Computed values

Crystal	Symmetry	System	Method	Remark	Result	experiment
NbPt2	I4/mmm	-	HSE06	-	density of electronic states g(E) within roughly 0.2 eV on either side of the Fermi level 0.346 states/eV per atom; mean Fermi speed 5.996 10⁵ m/s; polycrystalline shear modulus in the Voigt-Reuss-Hill approximation 86.70 GPa; VRH-averaged elastic modulus E 234.4 GPa; c11 323.3 GPa; c12 272.1 GPa	-
SrZnO2	Pnma	at p = 8 GPa	LDA	-	theoretical lowest direct band-gap energy E_dir 2.213 eV	SrZnO2 (Pnma): band gap 3.95 eV (nanostructure, optical absorption edge)
Ti4ZnCoN2	Amm2	biaxially strained by -2.4% in the (010) plane	PBEsol	-	lowest ω_opt(Γ) (< 0 if imaginary) 31.53 cm-1	-
SiTiN2O	I4mm	-	TASK	-	hole effective mass (harmonic mean over directions) 0.688 m₀	-
K2BeGeTe4	I-4	biaxially strained by +3% in the (001) plane	r2SCAN	without LO-TO splitting	highest Γ-point phonon frequency 412 cm-1	-
B2 VRu	Pm-3m	biaxially strained by -2% in the (111) plane	rSCAN	-	cell volume per atom 13.1 Å^3/atom	unstrained VRu (Pm-3m): volume 13.37 Å³/atom (diffraction)
Fr3CsPt2H4	Amm2	biaxially strained by +1.5% in the (100) plane	HISS	without LO-TO splitting	highest Γ-point phonon frequency 1968 cm-1	-
NiCN2	R-3m	biaxially strained by -3% in the (0001) plane	HSE06	doubtful: two programs disagree under PBEsol	theoretical band-gap energy 2.96 eV	-
CuAgP	F-43m	-	r2SCAN	-	density of electronic states g(E) within roughly 0.4 eV on either side of the Fermi level 0.419 states/eV per atom; highest Γ-point phonon frequency of the simulation cell 284.4 cm-1; energy of mixing ΔE_mix (reference states: Cu2P and Ag2P, both in space group Fm-3m) 99.73 meV/atom	-
Ti2Au3	C2/m	-	LDA (VWN)	-	density of electronic states g(E) within roughly 0.2 eV on either side of the Fermi level 1.267 states/eV per atom; spin polarization near the Fermi level 19.60 %; maximum local spin moment 0.259 μ_B	-
HfRhCuSn	F-43m	-	r²SCAN-L	-	E_f -0.47 eV per atom	-
GdGa3O6	C2/m	-	PBEsol	-	isotropic aggregate V_S 3.106 km s⁻¹; elastic-constant Debye temperature T_D 445.3 K	-